First-principles data

## monoclinic C6H21BN3P (Cc, monoclinic)
PET-OMAD-S+D3(BJ) (machine-learned potential) results
V/N: 7.9 Å^3/atom
observed: volume 8.66 Å³/atom (158 K, diffraction)

## cubic Ga4Mn (Im-3m, cubic)
r2SCAN meta-GGA results
net magnetic moment μ: 0.00 μB per atom